First-principles data

Task: estimate the HSE06 hybrid DFT result for a (10-10)-oriented surface of YScPt (P-62m) (12.2 Å film) (remark: doubtful: it includes the strain energy of another functional's geometry).
Answer: surface energy 1.30 J/m2

Task: estimate the r2SCAN meta-GGA result for aluminum on the mercury site in Hg2Zn5Se7 (Imm2) (1 in 4).
Answer: substitution energy -0.43 eV

Q: What does MS-B86bl give for the (100) surface of SrRh2SiAs (I4mm) (8.2 Å film)?
A: The work function is 3.76 eV.

Task: estimate the TM result for bismuth on the titanium site in NiCr2TiO6 (R3) (1 in 4).
Answer: net spin moment of the cell 15 μB and largest spin moment on one atom 2.757 μB

Task: estimate the r2SCAN+D3(BJ) result for a neutral missing arsenic atom in TeAsI (P21/m) (24-atom cell) (remark: doubtful: the moment doesn't fit the electron count, so bands are partly filled on this k-mesh).
Answer: net spin moment of the cell 0.793 μB and largest spin moment on one atom 0.117 μB

Task: estimate the DFT (PBEsol) result for Pd5Au4Ag2 (P-1).
Answer: lowest optical phonon at the zone centre (negative if imaginary) 65.59 cm⁻¹

Task: estimate the r2SCAN meta-GGA result for hafnium on the scandium site (site 2 of 3) in LaSc3Zn4 (P4/mmm) (1 in 12).
Answer: lattice constant a 4.861 Å, lattice constant c 6.915 Å, mean distance from the doped site to its 14 nearest neighbours 3.232 Å and change in volume per atom -0.558 %

Q: What does HSE06 hybrid DFT give for antimony on the molybdenum site (site 1 of 2) in Mo2V2S3Te5 (P3m1) (1 in 6) (remark: doubtful: the cells may be in different spin or electronic states, so their differences needn't come from the stated change)?
A: The net spin moment of the cell is 6.422 μB.

Task: estimate the r2SCAN+D4 result for a neutral As interstitial in CaCu6As2 (P4/mmm) (36-atom cell).
Answer: density of states within about 0.4 eV of the Fermi level 0.306 states/eV per atom

Q: What does r2SCAN meta-GGA give for a (110)-oriented surface of CaC4O4 (I41/amd) (7.3 Å film)?
A: The surface energy is 0.44 J/m2.

Q: What does DFT (PBEsol) give for a (100)-oriented surface of Ba2Y2Bi2S (I4/mmm) (10.3 Å film)?
A: The density of states within about 0.2 eV of the Fermi level is 1.085 states/eV per atom.

Q: What does r2SCAN meta-GGA give for the (0001) surface of Au2Ni3Sn2 (R-3m) (13.5 Å film)?
A: The density of states within about 0.2 eV of the Fermi level is 0.444 states/eV per atom.

Task: estimate the AM05 result for platinum on the yttrium site in AlB2-type YB2 (1 in 18).
Answer: density of states within about 0.4 eV of the Fermi level 0.325 states/eV per atom

Task: estimate the DFT (PBEsol) result for a (100)-oriented surface of KScRu2O6 (Imm2) (11.3 Å film) (remark: doubtful: this method may have relaxed the cell to another structure than the given one).
Answer: work function 4.25 eV

Task: estimate the HSE06 hybrid DFT result for a (001)-oriented surface of NaHF2 (Pnnm) (8.6 Å film).
Answer: ionization potential 9.58 eV

Q: What does DFT-LDA give for the (11-20) surface of HgBiAs (P3m1) (8.2 Å film)?
A: The calculated smallest direct gap is 0.713 eV.

Q: What does DFT (PBEsol) give for tantalum on the zirconium site (next to 4 Al, 4 Pd and 4 Zr) in Zr3Pd2Al (P4/mmm) (1 in 12)?
A: The substitution energy is 0.76 eV.

Task: estimate the DFT (PBEsol) result for a (100)-oriented surface of CuCN2 (Cmcm) (5.9 Å film) (remark: doubtful: the cells may differ in a second way, such as a distortion that only some of them made, so their differences needn't come from the stated change).
Answer: surface energy 0.30 J/m2

Q: What does r2SCAN meta-GGA give for a (100)-oriented surface of CaRu2CP (Cmcm) (5.7 Å film)?
A: The surface energy is 1.80 J/m2.

Task: estimate the r2SCAN meta-GGA result for a (101)-oriented surface of Zr4VN4 (I4/m) (7.6 Å film).
Answer: mean distance to the nearest neighbour 2.092 Å, distance between the film's outermost nuclei 6.668 Å and shortest distance between two atoms 2.019 Å

Task: estimate the HSE06 hybrid DFT result for a (110)-oriented surface of ordered PbS0.6Se0.4 (C2/m) (8.0 Å film).
Answer: electron affinity 3.40 eV

Q: What does LDA (VWN) give for the (010) surface of MgZn4O5 (Immm) (6.4 Å film)?
A: The calculated smallest direct gap is 1.179 eV.
Experiment gives Zn0.8Mg0.2O (alloy, Fm-3m) a smallest direct gap of 4.73 eV (film, abstract says band gap).

Q: What does PBEsol+DMFT give for iron on the cobalt site in Mn2CoAl (P4mm) (1 in 8)?
A: The largest lasting moment of a d shell in the paramagnet is 3.410 μB and the largest instantaneous moment of a d shell is 3.602 μB.

Task: estimate the HSE06 hybrid DFT result for a (101)-oriented surface of Sr2Pd (I4/mcm) (12.7 Å film).
Answer: density of states within about 0.2 eV of the Fermi level 0.493 states/eV per atom

Q: What does HSE06 hybrid DFT give for a neutral missing iridium atom in IrGe2 (Fm-3m) (24-atom cell)?
A: The density of states within about 0.4 eV of the Fermi level is 0.373 states/eV per atom.

Q: What does HSE06 hybrid DFT give for CaMgAl4 (F-43m)?
A: The density of states within about 0.4 eV of the Fermi level is 0.404 states/eV per atom.

Task: estimate the MACE-MPA-0 (machine-learned potential) result for Sc4CN (C2/m).
Answer: shear modulus (Hill average) 60.72 GPa, Young's modulus (Hill average) 150.2 GPa, Poisson's ratio (Hill average) 0.237, longitudinal speed of sound in a polycrystal 7.183 km/s, transverse speed of sound in a polycrystal 4.219 km/s and elastic Debye temperature 544.7 K

Task: estimate the PET-MAD-S 1.6 (machine-learned potential) result for a (010)-oriented surface of K2Li2ThS4 (C2/m) (4.1 Å film).
Answer: surface energy 0.52 J/m2

Q: What does DFT (PBEsol) give for Ba2IrBiO6 (P-1)?
A: The volume is 15.0 Å³/atom.

Task: estimate the HSE12s result for Y4CTe2 (P-1).
Answer: density of states within about 0.4 eV of the Fermi level 0.514 states/eV per atom

Q: What does DFT-LDA give for a (11-20)-oriented surface of Zr4Sn2CN (P-3m1) (6.6 Å film)?
A: The work function is 3.76 eV.

Q: What does r2SCAN meta-GGA give for a (100)-oriented surface of BaMgAg (I4/mmm) (11.8 Å film)?
A: The surface energy is 0.56 J/m2.